crystal & symmetry & system & functional & remark & result & expt. \\
\hline
Li4Au3Cu3Ge2 & Cm & - & DFT (PBE) & - & average volume per atom 16.8 Å3/atom & - \\
SnH & P42/mmc & - & DFT (PBEsol) & - & lowest ω_opt(Γ) (< 0 if imaginary) -415.3 1/cm & - \\
H2NiO2 & P3m1 & - & rev-vdW-DF2 & not the ground state & E_form -0.67 eV/atom & H2NiO2 (P-3m1): formation enthalpy -529.7 kJ/mol (298 K) \\
NiSi3P4 & I-42m & +1.5% uniaxial strain along [110] & DFT-LDA & - & unit-cell parameter a 5.177 angstrom; c-axis length 10.24 angstrom; ρ 3.229 g cm⁻³; mean nearest-neighbour (NN) spacing 2.182 angstrom; shortest Ni–X distance (X in the first shell) 2.133 angstrom; longest Ni bond length in the first coordination shell 2.135 angstrom & unstrained NiSi3P4 (tetragonal famatinite type, I-42m): a = 5.155, c = 10.345 Å (300 K, powder XRD) \\
HfTi3Si4 & Pmmm & - & DFT (PBEsol) & - & density of electronic states g(E) within roughly 0.2 eV on either side of the Fermi level 0.551 states/eV per atom & - \\
ZrSiC2 & R3m & +4.5% biaxial strain in the (0001) plane, other dimensions held & DFT (PBE) & - & calculated direct band gap 1.188 eV & - \\
CaCdZnS3 & P3m1 & - & DFT (PBE) & - & reciprocal of the direction-averaged inverse hole effective mass 0.678 m_e; arithmetic mean of the Voigt and Reuss shear moduli 6.31 GPa; Young's modulus (Voigt–Reuss–Hill average) 18.15 GPa; C11 68.59 GPa; C12 38.95 GPa & - \\
Ba3SrNb2O9 & P63/mmc & at 2 GPa & WC & - & calculated direct band gap 3.267 eV & - \\
TaAs & I41md & - & DFT (PBEsol) & - & average volume per atom 17.1 Å3/atom & - \\
Li2BiNbO6 & R3 & - & DFT-LDA & doubtful & reciprocal of the direction-averaged inverse hole effective mass 2.151 m_e & - \\
cubic perovskite FeBiO3 & - & - & r2SCAN meta-GGA & - & E_form -1.21 eV/atom & - \\
marcasite-type RuSb2 & - & -2.4% biaxial strain in the (001) plane & PET-MAD-S 1.6+D3(BJ) (machine-learned potential) & - & E_strain 27.73 meV atom⁻¹; average in-plane normal stress (+ tensile, − compressive) -9.098 GPa & - \\
ordered Ta0.4Nb0.6P & C2/m & - & DFT (PBEsol) & - & average volume per atom 15.9 Å3/atom & - \\
NiCoSi2 & P4/mmm & - & DFT (PBEsol) & - & density of electronic states g(E) within roughly 0.2 eV on either side of the Fermi level 0.570 states/eV per atom; ⟨vF⟩ 4.040 10⁵ m/s & - \\
ScSn2BiO6 & Amm2 & - & LAK & - & density of electronic states g(E) within roughly 0.2 eV on either side of the Fermi level 0.412 states/eV per atom & - \\
simple cubic Bi & - & - & PBE+D3 & doubtful & ⟨vF⟩ 17.20 10⁵ m/s & - \\